Simulation summary

* AlGaPSb (Pmm2): LDA bulk elastic modulus 71 GPa
* Al$_{3}$PAs$_{2}$ (I-4m2): PBEsol bulk elastic modulus 77 GPa
* Cd$_{2}$Mg$_{3}$O$_{5}$ (Immm): MACE-MPA-0 (machine-learned potential) bulk elastic modulus 136 GPa
* indium(III) nitride: PBE bulk elastic modulus 122 GPa [experiment: bulk modulus 140 GPa (wurtzite, X-ray)]
* YScGa2O6 (R3): MACE-MPA-0 (machine-learned potential) bulk elastic modulus 162 GPa
* Pd4GeSi3 (Pm): PET-OMat-S (machine-learned potential) bulk elastic modulus 137 GPa
* Ga$_{3}$PAs$_{2}$ (Imm2): PET-MAD-S 1.6 (machine-learned potential) bulk elastic modulus 67 GPa
* Cu3AgCl4 (P-43m): GFN1-xTB (tight binding) bulk elastic modulus 55 GPa
* ferrous fluoride (P4$_{2}$/mnm): MACE-MPA-0 (machine-learned potential) bulk elastic modulus 104 GPa [experiment: bulk modulus 100 GPa]
* Ca$_{3}$Ag$_{3}$P$_{2}$Bi (P-6): PBE bulk elastic modulus 58 GPa
* HgZnS$_{2}$ (P-4m2): PET-MAD-S 1.6+D3(BJ) (machine-learned potential) bulk elastic modulus 67 GPa
* Ru (Fm-3m): PBE bulk elastic modulus 318 GPa [experiment: Ru (hcp, P63/mmc): bulk modulus 320.8 GPa]
* HfCdBr$_{6}$ (R3): PET-OMAD-S+D3(BJ) (machine-learned potential) bulk elastic modulus 16 GPa
* TiLa$_{2}$PbO$_{6}$ (R-3): SevenNet-l3i5 (machine-learned potential) bulk elastic modulus 87 GPa
* copper: PBEsol bulk elastic modulus 165 GPa [experiment: bulk modulus 137 GPa]
* Pd$_{3}$Co$_{5}$ (P-6m2): MEAM (force field) bulk elastic modulus 208 GPa